With r²SCAN+D3(BJ), we obtain for Pd4CdGa (P1) a volume per atom of 15.3 Å³/atom.
Calculations on the (010) face of Cs6AlSb3 (P2_1/m) (12.9 Å film) with PET-OMat-S (machine-learned potential) yield a specific surface energy of 0.17 J m⁻².
With PET-MAD-S 1.6 (machine-learned potential), we obtain for the (11-20) face of MgSn4Te5 (R-3m) (4.4 Å film) a specific surface energy of 0.15 J m⁻².
Calculations on the (101) face of Hf4MoPd (P4/mmm) (9.4 Å film) with HSE06 (remark: doubtful: it includes the strain energy of another functional's geometry) yield a specific surface energy of 2.14 J m⁻².
With PBEsol, we obtain for MgZrSe2 (P63/mmc) a stiffness matrix element C13 of 65.80 GPa, a stiffness matrix element C33 of 166.8 GPa, a stiffness matrix element C44 of 65.18 GPa, a Poisson's ratio (Voigt–Reuss–Hill average) of 0.253, a longitudinal acoustic velocity (polycrystalline average) of 5.295 km s⁻¹ and a polycrystalline transverse sound velocity of 3.046 km s⁻¹.
With WC, we obtain for the (11-20) surface of ScO (R-3m) (9.8 Å film) a vacuum work function of 2.03 eV.
Calculations on a neutral Zn vacancy (site 1 of 4) in MgZn7O8 (C2) (32-atom cell) with PBEsol (remark: doubtful: the moment doesn't fit the electron count, so bands are partly filled on this k-mesh) yield a net magnetic moment of the simulation cell (spin only) of 1.687 μ_B and a largest single-site spin moment (m_max) of 0.241 μ_B.
With r²SCAN+D3(BJ), we obtain for the (100) face of Ti2Ag (I4/mmm) (4.4 Å film) a specific surface energy of 2.33 J m⁻².
Calculations on Sc6WSb2 (P31m) with r2SCAN yield a unit-cell edge length a of 7.607 angstrom and a cell length c of 4.122 angstrom.
Calculations on a Vac_Co[0] center (next to 10 Co and 2 Ni) in Co8Ni (I4/mmm) (27-atom cell) with HSE06 (remark: doubtful: the cells may be in different spin or electronic states, so their differences needn't come from the stated change) yield a density of states within about 0.4 eV of the Fermi energy of 0.277 states/eV per atom, a spin polarization near the Fermi level of -42.85 %, a net magnetic moment of the simulation cell (spin only) of 47.28 μ_B and a largest single-site spin moment (m_max) of 2.135 μ_B.
Calculations on the (100) face of Sr2GeAsSb (P-1) (13.5 Å film) with HISS+SOC yield a calculated direct band gap of 1.231 eV.
Calculations on the (100) surface of Sn5SSe4 (I4/mmm) (4.2 Å film) with PBEsol yield a mean NN distance of 2.718 angstrom, a slab thickness between the outermost nuclei of 3.009 angstrom and a shortest interatomic distance of 2.636 angstrom.
Calculations on Ag6GeSO8 (I4_1/amd) with MACE-MPA-0 (machine-learned potential) yield a volume per atom of 14.7 Å³/atom. Experiment gives Ag6GeSO8 (I41/amd) a volume of 14.42 Å³/atom (diffraction).
With PBEsol, we obtain for HfWSi2C4 (P3m1) a formation energy of 0.10 eV atom⁻¹.
Calculations on the (001) face of europium(II) hydride (Pnma) (13.8 Å film) with HSE06 yield a largest single-site spin moment (m_max) of 6.714 μ_B.
Calculations on a neutral Pb vacancy (site 2 of 2) in LiInPb2O6 (R3) (30-atom cell, from the pure elements) with SevenNet-l3i5+D3(BJ) (machine-learned potential) yield a formation energy E_f of 8.56 eV.